DFT results

## As4AuRbSi4 (P2/m, no. 10)
r2SCAN+rVV10 results
magnetic moment: 0.00 μB per atom

## Cr2HgSe4 (Imma, no. 74)
DFT (r2SCAN) results
magnetic moment: 0.86 μB per atom
observed: Cr2HgSe4 (Fd-3m): net moment 0.857 μB/atom (give or take 0.1, at 2 K, by magnetometry, on a single crystal)

## dolerophanite (Cu2O5S)
DFT (PBE) results
magnetic moment: 0.00 μB per atom
observed: CuS0.5O2.5 (alloy, C2/m): saturation moment per atom 0.0575 μB (along b, 1.5 K, neutron diffraction)

## CrO6Ra2V (Fm-3m, no. 225)
r2SCAN+U results
magnetic moment: 0.00 μB per atom

## Li2MgSnS4 (P4122)
DFT (r2SCAN) results
magnetic moment: 0.00 μB per atom

## CMo4P3 (P6_3/mmc, no. 194)
DFT (r2SCAN) results
magnetic moment: 0.00 μB per atom

## Lu3RhO6 (P21/c)
r2SCAN+rVV10 results
magnetic moment: 0.00 μB per atom

## MoO6W (Pc, no. 7)
DFT (r2SCAN) results
magnetic moment: 0.00 μB per atom

## IrPdTh (I4/mmm, no. 139)
DFT (r2SCAN) results
magnetic moment: 0.00 μB per atom

## EuH6LaNa (P3, no. 143)
DFT (r2SCAN) results
magnetic moment: 0.78 μB per atom

## BaBr6Te (R-3, no. 148)
rev-vdW-DF2 results
magnetic moment: 0.00 μB per atom

## cubic Laves phase Co2Zr
DFT (r2SCAN) results
magnetic moment: 0.68 μB per atom

## Br6CsRbTh (I-4, no. 82)
r2SCAN+rVV10 results
magnetic moment: 0.00 μB per atom

## CsLaSe4Sn (P2_1, no. 4)
r2SCAN+rVV10 results
magnetic moment: 0.00 μB per atom

## K2PtTe2 (Immm, no. 71)
rev-vdW-DF2 results
magnetic moment: 0.00 μB per atom

## anatase HfO2 (I41/amd)
DFT (r2SCAN) results
magnetic moment: 0.00 μB per atom

## Cu2Mg5Rb4S8 (P-42m, no. 111)
DFT (r2SCAN) results
magnetic moment: 0.00 μB per atom

## NaClF2 (R-3m)
DFT (PBE) results
magnetic moment: 0.00 μB per atom

## CoSnTh (P-62m, no. 189)
DFT (r2SCAN) results
magnetic moment: 0.00 μB per atom

## MgZn2S3 (Imm2)
DFT (r2SCAN) results
magnetic moment: 0.00 μB per atom

## BeFLiO4S (Cc, no. 9)
DFT (r2SCAN) results
magnetic moment: 0.00 μB per atom

## Hg4Rb (Cmmm, no. 65)
DFT (r2SCAN) results
magnetic moment: 0.00 μB per atom

## B4GeZr3 (P-6m2, no. 187)
DFT (PBE) results
magnetic moment: 0.00 μB per atom

## Mn4O8Zn (Cm, no. 8)
r2SCAN+U results
magnetic moment: 0.00 μB per atom

## LaS4ThTl (I2_12_12_1, no. 24)
r2SCAN+rVV10 results
magnetic moment: 0.00 μB per atom

## F6NpRb2 (Cmcm, no. 63)
DFT (r2SCAN) results
magnetic moment: 0.00 μB per atom

## Cs2NaAuF6 (P4/mmm)
r2SCAN+rVV10 results
magnetic moment: 0.00 μB per atom

## CrCs2F3O (P2_1/m, no. 11)
r2SCAN+rVV10 results
magnetic moment: 0.00 μB per atom

## Cu2EuF8 (I422, no. 97)
r2SCAN+rVV10 results
magnetic moment: 0.64 μB per atom

## Li5Co3As4 (P-42m)
DFT (r2SCAN) results
magnetic moment: 0.23 μB per atom

## CIr3Mn (R3m, no. 160)
DFT (PBE) results
magnetic moment: 0.00 μB per atom

## V2W (P-3m1, no. 164)
DFT (r2SCAN) results
magnetic moment: 0.12 μB per atom